DFT results

Ag1 Ga1 Pd2 in #123
functional: DFT (PBEsol)
lowest optical-branch frequency at the BZ center (negative for an imaginary mode): 101.5 cm^-1
basal-plane resistivity due to electron-phonon scattering at 300 K: 5.521 μΩ-cm
ρ_ph(300 K) along c: 3.737 μΩ-cm
EPC constant λ: 0.179
300 K electron mean free path: 25.65 nm

wurtzite gallium nitride, (10-10)-plane biaxial strain: +3%
functional: PET-MAD-S 1.6 (machine-learned potential)
energy relative to the unstrained structure: 24.12 meV atom⁻¹
average of the two in-plane principal stresses (tension taken as positive): 10.82 GPa

Pb2HfSnO6 in Imm2
functional: hybrid DFT (HSE06)
theoretical E_g (direct): 3.214 eV

Ba2CaWO6 (barium calcium tungstate) in #12, +1% [001] uniaxial strain
functional: DFT (PBEsol)
theoretical E_g (direct): 2.950 eV
lab value: unstrained Ba2CaWO6 (I4/m): optical gap = 3.6 eV (at room temperature, from the onset of optical absorption)

Sr2ZnAsSb in P21/m
functional: MACE-MPA-0 (machine-learned potential)
atomic volume: 31.7 Å3/atom

Co1 W1 in #51, (001)-plane biaxial strain: +1.5%
functional: DFT (PBEsol)
lowest optical-branch frequency at the BZ center (negative for an imaginary mode): 69.16 cm^-1

La3 O1 Te2 in #12
functional: DFT (r2SCAN)
lattice constant a: 7.134 Å
unit cell dimension b: 4.121 Å
cell parameter along the c axis: 11.28 Å
theoretical density: 6.891 g/cm^3
average distance from each atom to its closest neighbor: 2.962 Å
mean nearest-neighbour (NN) distance of oxygen for a coordination number of 6: 2.709 Å

In1 Rh2 Ti1 in #225
functional: PBEsol+D3(BJ)-ATM
DOS within ~0.2 eV of E_F: 0.901 states/eV per atom
mean carrier speed at the Fermi energy: 2.477 10⁵ m/s

Ba3 Lu2 Se6 in #139
functional: r2SCAN-L
formation energy per atom: -2.10 eV per atom

Mg1 Pb1 S2 in #12
functional: hybrid DFT (HSE06)
theoretical bandgap: 1.71 eV

Zn3S2Te in P63mc
functional: Stillinger-Weber (force field)
atomic volume: 22.9 Å3/atom

LiLaTe2 in R-3m
functional: PET-MAD-S 1.6 (machine-learned potential)
remark: without LO-TO splitting
ω_max(Γ): 207 cm^-1

Pt2 Rh1 Zn1 in #65, (001)-plane biaxial strain: -4.5%
functional: hybrid DFT (HSE06)
lowest optical-branch frequency at the BZ center (negative for an imaginary mode): 82.17 cm^-1

GeSe2 (germanium diselenide) in #43
functional: DFT (r2SCAN)
atomic volume: 30.5 Å3/atom

As1 Pt5 Si1 in #123, fixed Ni5SiAs cell
functional: hybrid DFT (HSE06)
DOS within ~0.2 eV of E_F: 0.276 states/eV per atom

In2 Te1 in #12
functional: DFT (PBEsol)
lattice constant a: 12.94 Å
unit cell dimension b: 4.348 Å
cell parameter along the c axis: 6.279 Å
theoretical density: 6.717 g/cm^3
average distance from each atom to its closest neighbor: 3.044 Å
lattice angle β of the conventional cell: 90.87 degrees
lab value: In2 Te1 (phase not stated): density = 6.47 g/cm³